Relaxed structures from a DFT study of interstitial Co in HfS2 (P-3m1)

They can include metastable forms and reference structures, such as a clean host or a free molecule. Learned potentials proposed many of the starting structures, and made any amorphous part.

A periodic cell (CoHf18S36, charge +3), relaxed in r2SCAN+rVV10 with forces of up to 0.13 eV/Å left:
55
Lattice="10.8913 0 0 5.4457 9.4321 0 0 0 11.7602" pbc="T T T"
Hf 3.66 0.03 0.077
Hf 7.259 0.025 0.078
Hf 1.859 3.139 0.077
Hf 5.45 3.145 0.143
Hf 9.041 3.139 0.078
Hf 3.663 6.265 0.086
Hf 7.244 6.254 0.08
Hf 10.898 6.282 0.099
S 10.894 1.929 1.529
S 3.626 2.086 1.542
S 7.283 2.081 1.541
S 9.063 5.227 1.503
S 12.732 5.227 1.505
S 5.455 5.258 1.545
S 10.897 8.398 1.504
S 7.126 8.464 1.527
S 14.667 8.463 1.537
Co 0.002 0.002 2.938
S 1.673 0.977 4.34
S 9.216 0.972 4.35
S 10.888 4.18 4.329
S 12.714 7.349 4.33
S 9.06 7.355 4.332
S 5.444 7.505 4.347
S 5.443 1.038 4.367
S 3.614 4.21 4.363
S 7.274 4.209 4.371
Hf 10.892 6.293 5.733
Hf 5.441 3.153 5.774
Hf 9.094 3.185 5.793
Hf 12.686 3.178 5.787
Hf 7.302 6.297 5.794
Hf 14.478 6.292 5.795
Hf 9.082 9.41 5.796
Hf 12.678 9.404 5.796
Hf 10.881 0.002 6.106
S 3.59 2.085 7.179
S 7.29 2.078 7.179
S 5.44 5.292 7.175
S 9.088 5.254 7.215
S 12.687 5.253 7.208
S 10.886 8.371 7.21
S 10.894 2.172 7.306
S 7.319 8.36 7.311
S 14.46 8.356 7.311
S 1.879 1.076 10.32
S 9.024 1.075 10.324
S 5.451 7.266 10.32
S 5.454 1.066 10.427
S 3.651 4.185 10.43
S 7.253 4.184 10.42
S 10.902 4.145 10.457
S 12.752 7.348 10.456
S 9.048 7.357 10.454
Hf 5.461 9.431 11.529

A periodic cell (CoHf18S36, charge +3, atomic moments summing to 2.1 μB), relaxed in r2SCAN+rVV10:
55
Lattice="10.8913 0 0 5.4457 9.4321 0 0 0 11.7602" pbc="T T T"
Hf 3.652 0.071 0.026
Hf 7.238 0.066 0.033
Hf 9.044 3.195 0.035
Hf 12.722 3.209 0.025
Hf 7.241 6.3 0.03
Hf 10.887 6.336 0.036
Hf 14.514 6.308 0.026
Hf 5.432 3.196 0.069
S 10.881 2.051 1.441
S 7.16 8.483 1.436
S 14.596 8.475 1.441
S 3.61 2.142 1.478
S 7.26 2.138 1.485
S 5.435 5.304 1.483
S 9.062 5.285 1.464
S 12.701 5.287 1.465
S 10.882 8.438 1.465
Co 0.003 0.003 2.936
S 1.745 0.961 4.432
S 5.459 0.998 4.408
S 9.181 0.954 4.436
S 3.64 4.149 4.409
S 10.906 4.133 4.39
S 7.28 4.151 4.41
S 9.08 7.297 4.389
S 12.732 7.294 4.395
S 5.46 7.385 4.432
Hf 1.826 3.128 5.848
Hf 5.455 3.099 5.837
Hf 9.101 3.135 5.844
Hf 3.619 6.227 5.848
Hf 7.296 6.241 5.838
Hf 10.909 6.24 5.804
Hf 9.104 9.37 5.841
Hf 12.689 9.365 5.847
Hf 5.454 9.38 6.128
S 3.625 2.042 7.247
S 7.295 2.041 7.244
S 5.463 5.216 7.249
S 10.905 2.112 7.339
S 9.1 5.206 7.271
S 12.704 5.207 7.273
S 7.333 8.31 7.343
S 10.902 8.32 7.271
S 14.478 8.31 7.341
S 1.863 1.126 10.292
S 9.008 1.125 10.291
S 5.436 7.324 10.295
S 5.44 1.116 10.363
S 3.637 4.229 10.361
S 7.241 4.23 10.362
S 10.877 4.219 10.385
S 9.047 7.395 10.389
S 12.716 7.394 10.386
Hf 10.887 0.056 11.505

A periodic cell (CoHf18S36, charge +3, atomic moments summing to 3.5 μB), relaxed in r2SCAN+rVV10:
55
Lattice="10.8913 0 0 5.4457 9.4321 0 0 0 11.7602" pbc="T T T"
Hf 3.652 0.057 0.02
Hf 7.24 0.055 0.021
Hf 9.041 3.189 0.024
Hf 12.731 3.19 0.022
Hf 7.25 6.296 0.018
Hf 10.887 6.324 0.035
Hf 14.526 6.298 0.023
Hf 5.442 3.18 0.07
S 10.886 2.059 1.447
S 3.617 2.125 1.478
S 7.272 2.122 1.479
S 5.444 5.289 1.477
S 9.062 5.271 1.461
S 12.711 5.273 1.463
S 10.89 8.43 1.46
S 7.194 8.455 1.453
S 14.588 8.46 1.452
Co 10.894 0.022 2.933
S 1.754 1.013 4.415
S 5.451 1.043 4.407
S 9.148 1.017 4.413
S 3.63 4.199 4.403
S 7.279 4.201 4.405
S 10.897 4.183 4.388
S 9.07 7.35 4.386
S 12.724 7.347 4.388
S 5.455 7.414 4.418
Hf 5.454 3.149 5.832
Hf 9.091 3.177 5.848
Hf 12.706 3.175 5.844
Hf 7.3 6.284 5.841
Hf 10.899 6.292 5.796
Hf 14.501 6.282 5.843
Hf 9.101 9.417 5.845
Hf 12.689 9.415 5.846
Hf 0 0 6.067
S 3.618 2.093 7.244
S 7.285 2.089 7.246
S 5.451 5.268 7.243
S 10.901 2.148 7.326
S 9.094 5.252 7.269
S 12.695 5.255 7.265
S 7.307 8.368 7.325
S 10.898 8.372 7.266
S 14.485 8.366 7.327
S 1.856 1.106 10.299
S 9.034 1.104 10.301
S 5.441 7.324 10.301
S 5.444 1.099 10.36
S 3.645 4.217 10.361
S 7.247 4.22 10.357
S 10.89 4.205 10.383
S 9.056 7.384 10.38
S 12.722 7.379 10.382
Hf 10.895 0.04 11.559

A periodic cell (CoHf18S36, charge +1, atomic moments summing to 2 μB), relaxed in r2SCAN+rVV10:
55
Lattice="10.8913 0 0 5.4457 9.4321 0 0 0 11.7602" pbc="T T T"
Hf 3.65 0.015 0.029
Hf 7.261 0.014 0.033
Hf 1.836 3.159 0.027
Hf 9.072 3.158 0.029
Hf 3.644 6.285 0.032
Hf 7.265 6.283 0.03
Hf 10.899 6.295 0.035
Hf 5.455 3.153 0.051
S 3.63 2.098 1.467
S 7.279 2.098 1.47
S 10.9 2.065 1.478
S 9.08 5.247 1.46
S 12.717 5.248 1.46
S 5.455 5.257 1.472
S 7.236 8.412 1.482
S 10.9 8.39 1.461
S 14.568 8.412 1.484
Co 0.002 0.003 2.939
S 1.773 1.024 4.389
S 5.442 1.046 4.412
S 9.105 1.024 4.391
S 3.624 4.188 4.413
S 7.261 4.189 4.414
S 10.887 4.178 4.401
S 9.063 7.338 4.404
S 12.711 7.337 4.406
S 5.44 7.371 4.395
Hf 5.44 3.142 5.839
Hf 9.077 3.153 5.843
Hf 12.697 3.152 5.841
Hf 7.269 6.278 5.845
Hf 10.887 6.282 5.821
Hf 14.505 6.277 5.846
Hf 9.079 9.423 5.84
Hf 12.692 9.421 5.843
Hf 16.329 9.427 5.939
S 3.611 2.086 7.257
S 7.271 2.085 7.258
S 10.888 2.112 7.295
S 9.077 5.238 7.269
S 12.695 5.237 7.268
S 5.441 5.251 7.262
S 7.275 8.371 7.294
S 10.884 8.373 7.264
S 14.499 8.37 7.296
S 1.843 1.066 10.337
S 9.066 1.065 10.34
S 5.453 7.325 10.338
S 5.456 1.063 10.368
S 3.646 4.199 10.366
S 7.264 4.198 10.364
S 10.899 4.185 10.373
S 12.73 7.349 10.377
S 9.07 7.35 10.375
Hf 0.012 0.009 11.694

A periodic cell (CoHf18S36, atomic moments summing to 1.1 μB), relaxed in r2SCAN+rVV10 with forces of up to 0.16 eV/Å left:
55
Lattice="10.8913 0 0 5.4457 9.4321 0 0 0 11.7602" pbc="T T T"
Hf 0.032 0.019 0.039
Hf 3.601 0.007 0.036
Hf 1.806 3.121 0.033
Hf 5.439 3.138 0.016
Hf 9.072 3.126 0.015
Hf 7.247 6.293 0.009
Hf 10.877 6.283 0.03
Hf 14.519 6.291 0.024
Hf 12.706 9.43 0.024
S 9.071 5.238 1.449
S 3.639 2.104 1.5
S 7.255 2.096 1.458
S 10.86 2.143 1.511
S 5.444 5.235 1.454
S 12.705 5.231 1.458
S 7.282 8.328 1.512
S 10.882 8.39 1.459
S 14.53 8.39 1.462
Co 1.78 1.025 2.092
S 1.822 1.051 4.38
S 5.452 1.053 4.42
S 9.082 1.052 4.419
S 3.636 4.195 4.423
S 7.265 4.194 4.429
S 10.896 4.197 4.421
S 5.454 7.338 4.424
S 9.081 7.336 4.424
S 12.711 7.337 4.42
Hf 7.27 0.001 5.846
Hf 5.454 3.147 5.864
Hf 9.081 3.148 5.863
Hf 12.71 3.18 5.864
Hf 3.636 6.294 5.851
Hf 7.266 6.286 5.869
Hf 10.896 6.291 5.855
Hf 9.108 9.419 5.86
Hf 16.324 9.424 5.862
S 3.62 2.089 7.274
S 7.266 2.092 7.291
S 10.909 2.092 7.279
S 5.445 5.243 7.295
S 9.085 5.242 7.296
S 12.712 5.248 7.295
S 7.267 8.402 7.279
S 10.901 8.383 7.292
S 14.524 8.385 7.291
S 1.817 1.048 10.312
S 9.072 7.337 10.348
S 5.442 1.045 10.355
S 9.078 1.042 10.353
S 3.628 4.191 10.355
S 7.257 4.19 10.352
S 10.887 4.191 10.35
S 5.44 7.342 10.352
S 12.703 7.336 10.356

A periodic cell (CoHf18S36, charge +2, atomic moments summing to 1 μB), relaxed in r2SCAN+rVV10:
55
Lattice="10.8913 0 0 5.4457 9.4321 0 0 0 11.7602" pbc="T T T"
Hf 9.075 3.219 0.034
Hf 12.725 3.224 0.03
Hf 7.254 6.316 0.049
Hf 3.662 0.083 0.074
Hf 7.255 0.082 0.074
Hf 5.452 3.204 0.092
Hf 3.652 6.321 0.052
Hf 10.899 6.348 0.063
S 10.899 2.109 1.454
S 3.616 2.162 1.494
S 7.289 2.16 1.495
S 5.454 5.31 1.504
S 9.075 5.299 1.474
S 12.722 5.298 1.477
S 10.9 8.444 1.495
S 7.169 8.492 1.516
S 14.633 8.488 1.519
Co 0.002 0.003 2.936
S 1.708 0.947 4.354
S 9.172 0.944 4.356
S 5.443 0.992 4.378
S 3.621 4.138 4.398
S 7.267 4.137 4.399
S 10.887 4.125 4.37
S 5.442 7.327 4.42
S 9.051 7.275 4.378
S 12.724 7.275 4.379
Hf 1.798 3.115 5.822
Hf 5.443 3.087 5.811
Hf 9.087 3.118 5.824
Hf 3.615 6.214 5.843
Hf 7.265 6.216 5.84
Hf 10.889 6.232 5.781
Hf 9.088 9.354 5.798
Hf 12.68 9.353 5.8
Hf 5.432 9.357 6.02
S 3.597 2.018 7.206
S 7.286 2.013 7.209
S 10.887 8.323 7.227
S 10.89 2.074 7.296
S 5.44 5.18 7.255
S 9.092 5.181 7.252
S 12.682 5.182 7.251
S 7.305 8.317 7.295
S 14.468 8.313 7.301
S 1.873 1.123 10.335
S 9.036 1.12 10.337
S 5.451 7.362 10.338
S 5.455 1.114 10.406
S 3.659 4.253 10.383
S 7.249 4.254 10.381
S 10.899 4.255 10.379
S 9.056 7.422 10.425
S 12.745 7.418 10.428
Hf 10.908 0.08 11.613

A periodic cell (CoHf18S36, charge +2, atomic moments summing to 2.8 μB), relaxed in r2SCAN+rVV10:
55
Lattice="10.8913 0 0 5.4457 9.4321 0 0 0 11.7602" pbc="T T T"
Hf 3.661 0.039 0.018
Hf 7.25 0.034 0.022
Hf 1.85 3.174 0.023
Hf 9.055 3.17 0.027
Hf 3.64 6.282 0.019
Hf 7.258 6.281 0.018
Hf 10.894 6.305 0.031
Hf 5.452 3.161 0.073
S 10.898 2.03 1.439
S 7.19 8.444 1.443
S 14.6 8.439 1.442
S 3.627 2.107 1.476
S 7.279 2.103 1.477
S 5.451 5.272 1.473
S 9.07 5.254 1.455
S 12.721 5.254 1.455
S 10.895 8.411 1.454
Co 0.002 0.002 2.936
S 1.74 0.997 4.432
S 5.446 1.026 4.42
S 9.151 0.992 4.43
S 3.62 4.183 4.418
S 7.271 4.181 4.418
S 10.89 4.164 4.4
S 9.063 7.333 4.396
S 12.715 7.329 4.397
S 5.442 7.405 4.434
Hf 5.446 3.132 5.843
Hf 7.286 6.266 5.846
Hf 10.89 6.274 5.8
Hf 9.084 3.155 5.855
Hf 12.701 3.154 5.854
Hf 14.49 6.261 5.851
Hf 9.091 9.403 5.852
Hf 12.68 9.397 5.854
Hf 5.444 9.413 6.102
S 3.612 2.071 7.256
S 7.278 2.067 7.254
S 10.892 2.132 7.34
S 9.087 5.234 7.271
S 12.69 5.234 7.273
S 5.444 5.25 7.252
S 7.306 8.344 7.34
S 14.476 8.346 7.337
S 10.888 8.354 7.272
S 1.865 1.089 10.297
S 9.035 1.092 10.293
S 5.449 7.304 10.293
S 5.453 1.083 10.361
S 3.651 4.201 10.362
S 7.255 4.202 10.362
S 10.897 4.186 10.382
S 9.063 7.368 10.379
S 12.728 7.365 10.378
Hf 10.896 0.023 11.531

A periodic cell (CoHf18S36, charge +2, atomic moments summing to 2.7 μB), relaxed in r2SCAN+rVV10 with forces of up to 0.13 eV/Å left:
55
Lattice="10.8913 0 0 5.4457 9.4321 0 0 0 11.7602" pbc="T T T"
S 7.246 2.076 1.344
S 5.407 5.264 1.343
S 9.092 5.266 1.343
S 3.611 2.102 1.361
S 10.879 2.103 1.362
S 12.689 5.268 1.363
S 7.247 8.395 1.36
S 10.888 8.385 1.358
S 14.494 8.386 1.363
Co 12.693 7.355 2.279
S 1.808 1.046 4.394
S 5.464 1.027 4.407
S 9.049 1.025 4.408
S 3.622 4.217 4.408
S 7.255 4.19 4.369
S 10.89 4.216 4.408
S 5.413 7.33 4.409
S 9.097 7.329 4.407
S 12.701 7.336 4.487
Hf 3.62 0.006 5.832
Hf 10.892 0.005 5.837
Hf 1.811 3.135 5.83
Hf 5.437 3.139 5.787
Hf 9.073 3.138 5.788
Hf 7.254 6.292 5.788
Hf 7.256 0.065 5.932
Hf 10.818 6.249 5.929
Hf 3.685 6.253 5.929
S 3.634 2.102 7.254
S 7.254 2.141 7.28
S 10.875 2.104 7.252
S 5.481 5.213 7.278
S 9.03 5.214 7.281
S 12.699 5.237 7.28
S 7.257 8.37 7.251
S 10.882 8.382 7.283
S 14.521 8.384 7.289
S 5.402 1.064 10.239
S 9.093 1.063 10.237
S 3.606 4.173 10.241
S 10.887 4.171 10.239
S 12.693 7.348 10.215
S 5.452 7.368 10.237
S 9.04 7.37 10.235
S 1.8 1.061 10.259
S 7.247 4.201 10.263
Hf 7.249 0.059 11.564
Hf 3.659 6.277 11.565
Hf 10.832 6.275 11.557
Hf 0.017 0.027 11.683
Hf 3.592 0.024 11.69
Hf 12.692 3.13 11.697
Hf 5.444 3.161 11.706
Hf 9.048 3.161 11.706
Hf 7.247 6.282 11.703

A periodic cell (CoHf18S36, charge +2, atomic moments summing to 2.8 μB), relaxed in r2SCAN+rVV10 with forces of up to 0.12 eV/Å left:
55
Lattice="10.8913 0 0 5.4457 9.4321 0 0 0 11.7602" pbc="T T T"
Hf 5.478 9.417 0.004
S 3.648 2.081 1.414
S 7.285 2.083 1.408
S 10.91 2.094 1.429
S 5.472 5.229 1.41
S 9.171 5.262 1.403
S 12.641 5.275 1.419
S 10.917 8.29 1.398
S 7.3 8.359 1.429
S 14.533 8.367 1.427
Co 10.93 6.267 2.912
S 3.636 4.19 4.348
S 1.848 1.031 4.37
S 5.47 1.016 4.352
S 9.096 1.033 4.369
S 7.297 4.186 4.355
S 10.912 4.267 4.384
S 5.471 7.317 4.371
S 9.188 7.271 4.381
S 12.652 7.284 4.376
Hf 3.66 0.012 5.807
Hf 7.284 0.013 5.805
Hf 1.864 3.12 5.802
Hf 5.466 3.13 5.762
Hf 9.068 3.109 5.806
Hf 3.668 6.26 5.804
Hf 7.254 6.258 5.808
Hf 5.47 9.419 5.807
Hf 10.92 6.269 6.065
S 3.665 2.086 7.227
S 7.266 2.088 7.228
S 10.916 2.103 7.215
S 5.468 5.21 7.227
S 7.299 8.359 7.217
S 14.526 8.357 7.216
S 9.054 5.198 7.288
S 12.789 5.192 7.298
S 10.921 8.425 7.294
S 9.046 7.357 10.243
S 1.825 1.039 10.314
S 5.47 1.015 10.322
S 9.116 1.028 10.309
S 10.913 4.129 10.253
S 3.631 4.191 10.332
S 7.302 4.185 10.321
S 5.462 7.332 10.314
S 12.774 7.345 10.257
Hf 10.899 6.284 11.485
Hf 3.63 0.002 11.741
Hf 7.315 0.003 11.734
Hf 1.831 3.113 11.749
Hf 5.47 3.13 11.726
Hf 9.102 3.107 11.74
Hf 3.669 6.291 11.746
Hf 7.263 6.288 11.735

A periodic cell (CoHf18S36, charge +1, atomic moments summing to 2 μB), relaxed in r2SCAN+rVV10 with forces of up to 0.28 eV/Å left:
55
Lattice="10.8913 0 0 5.4457 9.4321 0 0 0 11.7602" pbc="T T T"
Hf 5.355 3.086 0.037
Hf 9.082 3.091 0.033
Hf 7.222 6.307 0.038
S 3.561 2.051 1.416
S 7.221 2.065 1.415
S 10.876 2.052 1.416
S 5.4 5.212 1.418
S 9.04 5.212 1.423
S 12.667 5.205 1.397
S 7.221 8.386 1.415
S 10.846 8.357 1.396
S 14.486 8.357 1.398
S 1.765 1.06 4.417
S 5.38 1.069 4.405
S 9.03 1.068 4.402
S 3.579 4.187 4.4
S 7.205 4.204 4.388
S 10.835 4.196 4.398
S 5.405 7.354 4.399
S 9.011 7.353 4.395
S 12.654 7.353 4.381
Hf 3.566 0.005 5.849
Hf 7.204 0.013 5.811
Hf 10.841 0.015 5.849
Hf 5.397 3.16 5.818
Hf 9.016 3.161 5.816
Hf 12.643 3.152 5.849
Hf 7.208 6.294 5.813
Hf 10.849 6.312 5.799
Hf 14.461 6.302 5.799
S 3.602 2.123 7.273
S 7.21 2.069 7.31
S 10.811 2.121 7.279
S 5.357 5.28 7.302
S 9.061 5.274 7.296
S 12.652 5.271 7.25
S 7.202 8.368 7.28
S 10.852 8.388 7.257
S 14.452 8.387 7.25
Co 7.215 4.227 8.07
S 1.774 1.02 10.279
S 5.408 1.036 10.298
S 9.035 1.038 10.299
S 3.606 4.157 10.298
S 10.833 4.158 10.296
S 5.422 7.296 10.3
S 9.021 7.293 10.298
S 12.664 7.306 10.29
S 7.22 4.158 10.367
Hf 12.663 3.12 11.704
Hf 10.855 6.259 11.734
Hf 14.476 6.263 11.729
Hf 9.039 9.399 11.703
Hf 12.668 9.397 11.732
Hf 16.292 9.402 11.705

A periodic cell (CoHf18S36, charge +1, atomic moments summing to 2 μB), relaxed in r2SCAN+rVV10 with forces of up to 0.27 eV/Å left:
55
Lattice="10.8913 0 0 5.4457 9.4321 0 0 0 11.7602" pbc="T T T"
Hf 10.895 6.292 0.007
Hf 14.512 6.292 0.006
Hf 12.703 9.425 0.006
S 7.26 2.115 1.405
S 5.456 5.233 1.409
S 9.061 5.234 1.409
S 12.704 5.213 1.434
S 10.865 8.398 1.435
S 14.544 8.399 1.435
S 3.667 2.123 1.452
S 10.853 2.128 1.457
S 7.263 8.345 1.467
Co 1.821 1.067 2.22
S 5.426 1.041 4.449
S 9.097 1.04 4.449
S 3.617 4.173 4.448
S 7.263 4.19 4.445
S 10.911 4.178 4.448
S 12.708 7.333 4.437
S 9.078 7.352 4.449
S 1.818 1.04 4.517
S 5.452 7.351 4.45
Hf 7.261 0.008 5.854
Hf 5.45 3.143 5.883
Hf 9.078 3.146 5.88
Hf 12.709 3.188 5.946
Hf 3.64 6.277 5.854
Hf 7.266 6.284 5.883
Hf 10.885 6.28 5.856
Hf 9.121 9.404 5.946
Hf 16.293 9.402 5.947
S 3.635 2.094 7.333
S 7.265 2.094 7.307
S 10.891 2.093 7.331
S 5.449 5.239 7.308
S 9.078 5.237 7.311
S 12.708 5.266 7.325
S 7.262 8.379 7.333
S 10.92 8.364 7.325
S 14.495 8.364 7.325
S 1.812 1.048 10.302
S 5.446 1.038 10.315
S 9.076 1.036 10.316
S 3.619 4.204 10.311
S 7.261 4.2 10.296
S 10.902 4.202 10.312
S 5.433 7.348 10.318
S 9.085 7.346 10.32
S 12.706 7.338 10.332
Hf 3.626 0.008 11.735
Hf 10.893 0.004 11.738
Hf 1.817 3.142 11.727
Hf 9.069 3.149 11.717
Hf 5.455 3.154 11.715
Hf 7.257 6.288 11.725

A periodic cell (CoHf18S36, charge +2, atomic moments summing to 2.7 μB), relaxed in r2SCAN+rVV10 with forces of up to 0.11 eV/Å left:
55
Lattice="10.8913 0 0 5.4457 9.4321 0 0 0 11.7602" pbc="T T T"
Hf 10.896 6.298 0.007
Hf 14.502 6.299 0.006
Hf 12.7 9.419 0.004
S 3.613 2.093 1.429
S 7.257 2.1 1.422
S 10.896 2.089 1.423
S 5.442 5.242 1.423
S 9.065 5.239 1.422
S 12.701 5.213 1.407
S 7.252 8.406 1.427
S 10.861 8.402 1.408
S 14.545 8.404 1.405
Co 1.81 1.06 2.334
S 12.715 7.334 4.43
S 1.824 1.046 4.542
S 5.423 1.04 4.466
S 9.11 1.035 4.463
S 3.617 4.165 4.465
S 7.268 4.188 4.455
S 10.922 4.17 4.468
S 5.455 7.36 4.465
S 9.08 7.361 4.468
Hf 7.265 0.004 5.849
Hf 3.64 6.278 5.848
Hf 10.896 6.282 5.849
Hf 5.459 3.146 5.896
Hf 9.078 3.143 5.891
Hf 7.267 6.28 5.889
Hf 12.716 3.208 5.99
Hf 9.145 9.397 5.988
Hf 16.276 9.391 5.987
S 3.641 2.094 7.347
S 7.268 2.081 7.313
S 10.897 2.091 7.341
S 5.443 5.244 7.312
S 9.09 5.241 7.31
S 12.713 5.282 7.34
S 7.266 8.383 7.338
S 10.938 8.357 7.339
S 14.488 8.356 7.338
S 1.812 1.051 10.28
S 5.46 1.074 10.3
S 9.049 1.075 10.297
S 3.655 4.2 10.301
S 7.256 4.198 10.319
S 10.857 4.201 10.303
S 5.451 7.308 10.3
S 9.06 7.313 10.305
S 12.7 7.338 10.325
Hf 12.704 3.195 11.629
Hf 9.115 9.416 11.631
Hf 16.285 9.41 11.62
Hf 5.474 3.165 11.744
Hf 9.047 3.16 11.75
Hf 7.255 6.267 11.757

A periodic cell (CoHf36S72, atomic moments summing to 1.1 μB), relaxed in r2SCAN+rVV10:
109
Lattice="10.8913 -6.2881 -5.8801 0 12.5762 -5.8801 10.8913 6.2881 5.8801" pbc="T T T"
Hf 10.927 6.307 -11.719
Co 12.66 7.302 -9.642
S 10.903 -2.106 -7.284
S 9.082 1.04 -7.306
S 12.707 1.041 -7.296
S 7.263 4.196 -7.312
S 10.89 4.193 -7.31
S 14.523 4.19 -7.31
S 5.441 7.347 -7.307
S 9.076 7.338 -7.31
S 12.711 7.345 -7.343
S 16.339 7.34 -7.31
S 3.626 10.498 -7.285
S 7.253 10.487 -7.296
S 10.888 10.484 -7.31
S 14.524 10.483 -7.308
S 18.159 10.486 -7.297
Hf 9.087 -3.16 -5.868
Hf 7.269 -0.004 -5.866
Hf 10.891 -0.012 -5.86
Hf 14.514 -0.014 -5.859
Hf 5.45 3.148 -5.877
Hf 9.07 3.131 -5.882
Hf 12.705 3.136 -5.872
Hf 3.629 6.299 -5.869
Hf 7.245 6.292 -5.882
Hf 10.864 6.273 -5.865
Hf 14.557 6.269 -5.866
Hf 1.807 9.45 -5.871
Hf 5.433 9.44 -5.861
Hf 9.067 9.437 -5.872
Hf 16.347 9.439 -5.869
Hf 19.981 9.447 -5.864
Hf 12.705 9.477 -5.861
Hf 7.244 12.579 -5.859
Hf 18.171 12.581 -5.864
Hf 12.699 -3.177 -5.827
Hf 3.594 12.588 -5.825
S 12.709 5.253 -4.458
S 10.901 8.38 -4.457
S 14.511 8.378 -4.46
S 10.851 -4.152 -4.366
S 12.704 -1.055 -4.417
S 9.074 -1.039 -4.433
S 7.264 2.102 -4.44
S 10.89 2.102 -4.441
S 14.52 2.1 -4.44
S 5.451 5.242 -4.441
S 9.068 5.236 -4.447
S 16.345 5.231 -4.443
S 3.636 8.376 -4.435
S 7.264 8.382 -4.441
S 18.152 8.384 -4.441
S 1.825 11.466 -4.366
S 5.436 11.531 -4.418
S 9.077 11.526 -4.44
S 12.704 11.543 -4.439
S 16.337 11.528 -4.44
S 19.979 11.535 -4.42
S 5.422 1.043 -1.396
S 9.064 1.049 -1.421
S 12.706 1.046 -1.427
S 16.346 1.049 -1.421
S 19.98 1.045 -1.41
S 1.817 1.051 -1.436
S 3.614 4.178 -1.398
S 7.239 4.182 -1.41
S 10.884 4.188 -1.421
S 14.524 4.19 -1.42
S 18.162 4.189 -1.414
S 5.438 7.325 -1.421
S 9.068 7.334 -1.421
S 12.704 7.336 -1.418
S 16.339 7.338 -1.421
S 7.258 10.482 -1.428
S 10.888 10.484 -1.421
S 14.523 10.482 -1.422
S 9.079 13.633 -1.421
S 12.706 13.635 -1.417
S 10.893 16.782 -1.412
Hf 10.881 0.01 0.001
Hf 14.533 0.011 0.002
Hf 5.432 3.137 0.02
Hf 9.068 3.14 0.017
Hf 12.706 3.141 0.004
Hf 16.343 3.143 0.015
Hf 7.253 6.285 0.017
Hf 10.885 6.286 0.008
Hf 14.526 6.288 0.008
Hf 5.45 9.417 0
Hf 9.071 9.435 0.005
Hf 12.707 9.437 0.008
Hf 7.274 12.582 0.001
Hf 10.893 12.583 0.014
S 10.89 2.092 1.441
S 14.521 2.092 1.441
S 18.151 2.094 1.45
S 9.069 5.237 1.444
S 12.704 5.235 1.435
S 16.341 5.239 1.442
S 7.257 8.386 1.442
S 10.885 8.386 1.436
S 14.526 8.388 1.436
S 9.07 11.53 1.44
S 12.707 11.533 1.442
S 10.889 14.672 1.448
S 3.647 2.108 1.52
S 7.259 2.096 1.453
S 5.444 5.241 1.453

A periodic cell (CoHf36S72, charge +2, atomic moments summing to 2.8 μB), relaxed in r2SCAN+rVV10:
109
Lattice="10.8913 -6.2881 -5.8801 0 12.5762 -5.8801 10.8913 6.2881 5.8801" pbc="T T T"
Co 10.891 6.288 -8.822
S 10.892 -2.128 -7.275
S 9.075 1.043 -7.319
S 12.707 1.046 -7.318
S 7.263 4.194 -7.338
S 14.518 4.195 -7.339
S 10.889 4.273 -7.328
S 5.441 7.339 -7.32
S 9.147 7.295 -7.326
S 12.637 7.298 -7.327
S 16.341 7.339 -7.319
S 3.604 10.497 -7.276
S 7.258 10.482 -7.319
S 10.892 10.474 -7.338
S 14.527 10.484 -7.32
S 18.179 10.497 -7.276
Hf 10.892 0 -5.881
Hf 9.041 3.124 -5.895
Hf 12.739 3.128 -5.895
Hf 7.227 6.268 -5.896
Hf 14.554 6.269 -5.897
Hf 5.446 9.432 -5.881
Hf 16.337 9.432 -5.881
Hf 9.076 9.469 -5.895
Hf 12.708 9.471 -5.897
Hf 10.895 6.288 -5.67
S 7.255 2.106 -4.461
S 10.891 2.128 -4.486
S 14.527 2.107 -4.463
S 5.452 5.231 -4.461
S 16.33 5.232 -4.462
S 7.287 8.367 -4.485
S 14.496 8.367 -4.484
S 9.088 11.527 -4.462
S 12.696 11.527 -4.462
S 10.894 -4.272 -4.432
S 9.076 -1.045 -4.442
S 12.708 -1.042 -4.442
S 9.037 5.217 -4.422
S 12.748 5.217 -4.417
S 3.635 8.383 -4.441
S 10.893 8.429 -4.419
S 18.147 8.381 -4.441
S 5.45 11.525 -4.441
S 16.333 11.525 -4.441
S 1.745 11.569 -4.434
S 20.037 11.566 -4.433
S 1.854 1.071 -1.458
S 19.926 1.071 -1.463
S 10.89 16.724 -1.461
S 5.44 1.058 -1.419
S 9.067 1.055 -1.447
S 12.716 1.055 -1.447
S 16.344 1.057 -1.418
S 3.637 4.183 -1.419
S 7.255 4.189 -1.429
S 10.892 4.193 -1.436
S 14.53 4.189 -1.428
S 18.148 4.181 -1.417
S 5.448 7.326 -1.447
S 9.077 7.337 -1.435
S 12.706 7.337 -1.435
S 16.335 7.326 -1.446
S 7.273 10.485 -1.446
S 10.891 10.489 -1.426
S 14.51 10.486 -1.446
S 9.087 13.626 -1.418
S 12.695 13.626 -1.418
Hf 3.665 0.02 0.016
Hf 7.268 0.011 -0.001
Hf 10.892 0.023 -0.03
Hf 14.516 0.011 0
Hf 18.12 0.019 0.017
Hf 1.851 3.164 0.015
Hf 5.468 3.156 0.029
Hf 9.08 3.152 0
Hf 12.703 3.152 0
Hf 16.316 3.155 0.031
Hf 19.935 3.161 0.015
Hf 3.645 6.289 0
Hf 7.27 6.288 0
Hf 10.892 6.288 0
Hf 14.513 6.288 0
Hf 18.138 6.288 0.001
Hf 5.467 9.421 -0.03
Hf 9.081 9.425 0
Hf 12.702 9.425 0.001
Hf 16.314 9.42 -0.029
Hf 7.267 12.565 0
Hf 10.891 12.553 0.031
Hf 14.515 12.566 0.001
Hf 9.074 15.682 0.016
Hf 12.707 15.683 0.015
S 7.272 2.091 1.446
S 10.891 2.088 1.426
S 14.511 2.091 1.447
S 9.077 5.24 1.435
S 12.706 5.24 1.435
S 5.448 5.251 1.446
S 16.335 5.251 1.447
S 7.254 8.388 1.428
S 10.891 8.383 1.436
S 14.528 8.387 1.429
S 9.067 11.522 1.447
S 12.716 11.522 1.447
S 3.628 2.095 1.458
S 18.156 2.093 1.458
S 10.891 14.679 1.458
Hf 10.888 6.288 5.67
